Formula	Space group	Case	Theory	Remark	Result	expt.
Ga2AlAs3	Imm2	Zn substituting for Ga, 1 in 10	r2SCAN	-	calculated max. energy gap near EF 1.450 eV; calculated E_gap (HOMO-LUMO) 0.000 eV	-
Ga2TeSe	No. 156	Cu_i^×, 48 atoms per supercell	optB88-vdW	doubtful	calculated max. energy gap near EF 0.239 eV	GaTe0.5Se0.5 (alloy, monoclinic, C2/m): band gap 1.8 eV (nanostructure, photoluminescence)
Ge3Si3N8	No. 146	-	HSE06	-	calculated max. energy gap near EF 4.680 eV; calculated E_gap (HOMO-LUMO) 4.680 eV	-
CdZnAl4O8	No. 216	V_O^× (next to 3 Al and 1 Zn), 28 atoms per supercell	PBE0@PBE	-	calculated max. energy gap near EF 3.739 eV; calculated E_gap (HOMO-LUMO) 3.739 eV	-
Cu2ZnSiSe4	No. 82	Cu_Si^×, 32 atoms per supercell	PBE	-	calculated max. energy gap near EF 0.542 eV; calculated E_gap (HOMO-LUMO) 0.000 eV	undoped Cu2ZnSiSe4 (orthorhombic, wurtzite-derived, Pmn21): band gap 2.2 eV
rutile-type MgF2	-	V_F^×, biaxial ε∥ = +1.5% on (001), 24 atoms/cell	HSE06@PBE	-	calculated max. energy gap near EF 6.142 eV; calculated E_gap (HOMO-LUMO) 1.326 eV; net spin magnetisation per cell 1 μ_B; largest atomic spin magnetic moment 0.039 μ_B	undoped MgF2 (P42/mnm): band gap 12.4 eV (reflectance)
wurtzite MgTe	-	Sb_Te, substitution level 1/18	HSE06	-	calculated max. energy gap near EF 2.165 eV; calculated E_gap (HOMO-LUMO) 0.611 eV; net spin magnetisation per cell 1 μ_B; largest atomic spin magnetic moment 0.292 μ_B	undoped MgTe (β, wurtzite, P63mc): band gap 3.49 eV (direct)
InGaN2	No. 115	with -0.5% equibiaxial strain parallel to (001) in the ordered crystal's frame	PBEsol0	-	calculated max. energy gap near EF 2.029 eV; calculated E_gap (HOMO-LUMO) 2.029 eV	In0.5Ga0.5N (alloy, wurtzite, P63mc): band gap 1.75 eV (film, 295 K, optical absorption)
Ga2AlN3	No. 156	Ga_i^×, 36 atoms per supercell	HSE06@PBE	-	calculated max. energy gap near EF 1.139 eV; calculated E_gap (HOMO-LUMO) 0.890 eV; net spin magnetisation per cell 1 μ_B; largest atomic spin magnetic moment 0.170 μ_B	Ga2AlN3 (alloy, P63mc): band gap 4.09 eV (film, photoluminescence peak)
In3TeSeS	No. 8	-	PBE+D3(BJ)	-	calculated max. energy gap near EF 0.380 eV; calculated E_gap (HOMO-LUMO) 0.380 eV	-
ZnSe	-	Zn_i^×, 32 atoms per supercell	PBE	-	calculated max. energy gap near EF 0.557 eV; calculated E_gap (HOMO-LUMO) 0.141 eV	undoped ZnSe (cubic, F-43m): band gap 2.6 eV
Ga4Se3S	No. 156	-	HSE06	-	calculated max. energy gap near EF 1.849 eV; calculated E_gap (HOMO-LUMO) 1.849 eV	-
monoclinic NaOH	-	H_i^×, 24 atoms per supercell	HSE06@PBE	doubtful	calculated max. energy gap near EF 2.504 eV	-
MoWSe4	No. 164	Sb_Se (site 2 of 4), substitution level 1/24	LDA	-	calculated max. energy gap near EF 0.578 eV; calculated E_gap (HOMO-LUMO) 0.000 eV	Mo0.5W0.5Se2 (monolayer, P63/mmc): optical gap 1.57 eV (monolayer, 300 K, photoluminescence)
beta-Si3N4	P63/m	-	PBE0@PBE	-	calculated max. energy gap near EF 6.497 eV; calculated E_gap (HOMO-LUMO) 6.497 eV	Si3N4 (amorphous): band gap 5.0 eV (approximate value)
CdTe	-	V_Te^×, 32 atoms per supercell	PBE	-	calculated max. energy gap near EF 1.039 eV; calculated E_gap (HOMO-LUMO) 1.039 eV	undoped CdTe (F-43m): band gap 1.45 eV (298 K)
ZnO	-	V_O^×, 36 atoms per supercell	HSE06@PBE	-	calculated max. energy gap near EF 2.537 eV; calculated E_gap (HOMO-LUMO) 2.537 eV	undoped ZnO (wurtzite, P63mc): band gap 3.35 eV (300 K, direct)
Hf3ZrO8	No. 115	-	PBE	-	calculated max. energy gap near EF 4.390 eV; calculated E_gap (HOMO-LUMO) 4.390 eV	-
GaAlAs2	No. 8	-	HSE06@PBE	-	calculated max. energy gap near EF 1.845 eV; calculated E_gap (HOMO-LUMO) 1.845 eV	-
SnSi4C5	R3m	-	LDA	-	calculated max. energy gap near EF 0.766 eV; calculated E_gap (HOMO-LUMO) 0.766 eV	-
Sc2AlN3	No. 164	-	r2SCANh	-	calculated max. energy gap near EF 1.366 eV; calculated E_gap (HOMO-LUMO) 1.366 eV	-
GaSc5N6	No. 6	-	LDA	-	calculated max. energy gap near EF 0.645 eV; calculated E_gap (HOMO-LUMO) 0.645 eV	-
Na2Cu2TeO6	No. 12	-	PBEsol0	-	calculated max. energy gap near EF 4.466 eV; calculated E_gap (HOMO-LUMO) 4.466 eV; largest atomic spin magnetic moment 0.728 μ_B	-
WMoS4	No. 51	V_S^× (next to 1 Mo and 2 W), 24 atoms per supercell	HSE06@PBE	-	calculated max. energy gap near EF 0.863 eV; calculated E_gap (HOMO-LUMO) 0.863 eV	undoped WMoS4 (alloy, P63/mmc): band gap 1.4 eV (photoluminescence at ambient conditions)
wurtzite LiF	-	S_F, substitution level 1/18	PBEsol+D3(BJ)	-	calculated max. energy gap near EF 4.794 eV; calculated E_gap (HOMO-LUMO) 0.000 eV	undoped LiF (Fm-3m): band gap 14.2 eV (bulk)
Li2TaNbO6	R3	-	RPBE	-	calculated max. energy gap near EF 3.520 eV; calculated E_gap (HOMO-LUMO) 3.520 eV	-
Mg2CoO4	No. 227	Na_Mg, substitution level 1/8	WC	-	calculated max. energy gap near EF 0.359 eV; calculated E_gap (HOMO-LUMO) 0.000 eV	-
tetragonal perovskite BaTiO3	-	-	rSCAN	-	calculated max. energy gap near EF 2.184 eV; calculated E_gap (HOMO-LUMO) 2.184 eV	band gap 3.3 eV (perovskite, approximate)
MgCr2O4	No. 141	V_Mg^×, 28 atoms per supercell	PBEsol	-	calculated max. energy gap near EF 1.321 eV; calculated E_gap (HOMO-LUMO) 0.000 eV	MgCr2O4 (Fd-3m): optical gap 1.95 eV (nanostructure, diffuse reflectance)
Nb2O5	No. 55	F_i^×, 28 atoms per supercell	HSE06@PBE	-	calculated max. energy gap near EF 2.894 eV; calculated E_gap (HOMO-LUMO) 2.894 eV; net spin magnetisation per cell 1 μ_B; largest atomic spin magnetic moment 0.479 μ_B	Nb2O5 (phase not stated): band gap 3.4 eV (n-type)
Mo2S3Se	No. 164	-	HSE06@PBE	-	calculated max. energy gap near EF 0.939 eV; calculated E_gap (HOMO-LUMO) 0.939 eV	Mo2S3Se (alloy, P63/mmc): optical gap 1.79 eV (1 layer, photoluminescence)
Ta2O5	Cmmm	Zr substituting for Ta, 25% Zr	HSEsol	-	calculated max. energy gap near EF 2.739 eV; calculated E_gap (HOMO-LUMO) 0.372 eV; largest atomic spin magnetic moment 0.287 μ_B	undoped Ta2O5 (phase not stated): band gap 4.1 eV (approximate value)